Computed values

* orthorhombic WMoO6 (Amm2): DFT-LDA theoretical band gap 1.30 eV
* SnSSe (P3m1), +1.6% biaxial strain in the (0001) plane: PBE+D3(BJ) theoretical band gap 0.49 eV; vs observed: SnSSe (alloy, P-3m1): band gap = 1.59 eV (nanostructure, diffuse reflectance)
* monoclinic SnPbSTe (C2/m): DFT (PBE) theoretical band gap 0.15 eV
* Cs2PbSnBr5Cl (Amm2): DFT (PBEsol) theoretical band gap 0.78 eV
* trigonal GeC (P3m1), under biaxial strain of -3% in the (0001) plane: DFT-LDA theoretical band gap 1.68 eV
* hexagonal Zn3MgTe4 (P63mc): HSE06@PBE theoretical band gap 2.30 eV; vs observed: Zn3MgTe4 (alloy, F-43m): band gap = 2.4 eV (UV-vis-NIR transmittance)
* monoclinic HfSi2N4 (P21/m): DFT (PBE) theoretical band gap 2.28 eV
* SiGe5P8 (Pm), at 4 GPa: AM05 theoretical band gap 0.00 eV